First-principles data

BEEF-vdW run on ScZnGa5 in No. 123, same cell size and shape as YZnGa5 finished: calculated band gap = 0.00 eV
HSE run on TaPt2Cu in I4/mmm finished: calculated band gap = 0.00 eV
r²SCAN run on ZrRu2Si2 in No. 139 finished: calculated band gap = 0.00 eV
HSE run on Ru3Rh2Al5 in No. 10, same cell size and shape as Ru3Ni2Al5 finished: calculated band gap = 0.00 eV
r²SCAN run on RbGaC2O6 in R-3 finished: calculated band gap = 4.60 eV
AM05 run on Ta2InC in R3m finished: calculated band gap = 0.00 eV
HSE run on Au2AgIn in No. 139 finished: calculated band gap = 0.00 eV
GGA-PBEsol run on SrTe2O6 in No. 146 finished: calculated band gap = 3.18 eV
HSE run on Sr4SSe3 in Pmmm finished: calculated band gap = 3.15 eV
HSE run on PtAg3 in Pm-3m, -1% uniaxial strain along [001] finished: calculated band gap = 0.00 eV
vdW-DF3-opt1 run on AgHg2AlS4 in No. 121 finished: calculated band gap = 0.41 eV
PBEsol+DMFT run on 3R-MoTe2 in R3m, at 3 GPa finished: calculated band gap = 0.60 eV [experiment: MoTe2 (2H (alpha), P63/mmc) at ambient pressure: band gap = 0.96 eV (77 K, scanning tunneling spectroscopy)]
HSE run on ordered Cd2Sn0.5Ge0.5O4 in No. 12, biaxial ε_∥ = +0.5%, (010) plane finished: calculated band gap = 1.83 eV
r²SCAN run on ScCoC2 in No. 38 finished: calculated band gap = 0.00 eV
HSE run on CuGeF6 in No. 2, biaxial ε_∥ = -0.5%, (001) plane finished: calculated band gap = 4.55 eV
HSE run on Fe2NiB2 in No. 10 finished: calculated band gap = 0.00 eV
r²SCAN run on RuAsP in No. 31, biaxial ε_∥ = +1%, (001) plane finished: calculated band gap = 0.61 eV [experiment: unstrained RuAsP (phase not stated): band gap = 0.8 eV]
LDA (VWN) run on ordered Sn0.5Ge0.25Si0.25O2 in No. 12 finished: calculated band gap = 1.52 eV
LDA+SOC run on ordered W0.25Mo0.75N in No. 25 finished: calculated band gap = 0.00 eV
HSE run on ordered Mg0.4Hg0.2Zn0.4Se in No. 119 finished: calculated band gap = 1.90 eV
HSE run on MoVN2 in P-6 finished: calculated band gap = 0.00 eV
r²SCAN run on MgCdHgSe3 in No. 44 finished: calculated band gap = 0.97 eV
r²SCAN run on Cs2H4AsP in Imm2 finished: calculated band gap = 1.91 eV
HISS run on RbLi2BiBr3Cl3 in P1, -1% biaxial strain in the (100) plane finished: calculated band gap = 4.81 eV